Computed values

At the PBE level, Co2AlO4 [Fd-3m] shows a shear modulus (Hill average) of 74.98 GPa, a Young's modulus (Hill average) of 199.3 GPa, an elastic constant C11 of 278.1 GPa, an elastic constant C12 of 152.1 GPa, an elastic constant C44 of 84.19 GPa and a largest spin moment on one atom of 2.745 μB. According to r2SCAN, GaBAs$_2$ [P-4m2] (with the lattice vectors of AlBAs$_2$) has a shear modulus (Hill average) of 72.72 GPa, a Young's modulus (Hill average) of 174.0 GPa, an elastic constant C11 of 203.0 GPa, an elastic constant C12 of 25.53 GPa and an elastic constant C13 of 53.60 GPa. According to PBEsol, PbWSe4 [I41/a] has a shear modulus (Hill average) of 8.53 GPa, a Young's modulus (Hill average) of 23.71 GPa, an elastic constant C11 of 60.31 GPa, an elastic constant C12 of 34.32 GPa and an elastic constant C13 of 29.60 GPa. According to MACE-MPA-0 (machine-learned potential), the cesium rubidium iodide CsRbI$_2$ [P-3m1] has a shear modulus (Hill average) of 4.33 GPa, a Young's modulus (Hill average) of 11.02 GPa, an elastic constant C11 of 11.28 GPa, an elastic constant C12 of 4.80 GPa, an elastic constant C13 of 6.25 GPa and an elastic constant C33 of 18.41 GPa. According to MACE-MPA-0 (machine-learned potential), the tantalum niobium vanadium nitride Ta$_3$Nb$_2$VN$_6$ [P3] has a shear modulus (Hill average) of 82.07 GPa, a Young's modulus (Hill average) of 222.7 GPa, an elastic constant C11 of 373.0 GPa, an elastic constant C12 of 232.3 GPa, an elastic constant C13 of 170.7 GPa and an elastic constant C33 of 442.0 GPa. According to PET-MAD-S 1.6 (machine-learned potential), Sn$_2$SbI [P4/mmm] has a shear modulus (Hill average) of 9.97 GPa, a Young's modulus (Hill average) of 27.37 GPa, an elastic constant C11 of 51.13 GPa, an elastic constant C12 of 41.20 GPa, an elastic constant C13 of 11.75 GPa and an elastic constant C33 of 90.20 GPa. At the PET-OMat-S (machine-learned potential) level, FeTi [Pm-3m] shows a shear modulus (Hill average) of 93.75 GPa, a Young's modulus (Hill average) of 240.3 GPa, an elastic constant C11 of 347.1 GPa, an elastic constant C12 of 101.3 GPa, an elastic constant C44 of 78.11 GPa and a Poisson's ratio (Hill average) of 0.281. In experiments on it, the C11 is 310 GPa (B2 (CsCl type), ultrasonic resonance and velocity), the C12 is 86 GPa (B2 (CsCl type), ultrasonic resonance and velocity) and the C44 is 74.9 GPa (B2 (CsCl type), ultrasonic resonance and velocity). At the SevenNet-l3i5 (machine-learned potential) level, Hg$_2$PCl [R3m] shows a shear modulus (Hill average) of 6.76 GPa, a Young's modulus (Hill average) of 18.34 GPa, an elastic constant C11 of 56.01 GPa, an elastic constant C12 of 30.41 GPa, an elastic constant C13 of 9.06 GPa and an elastic constant C33 of 19.41 GPa.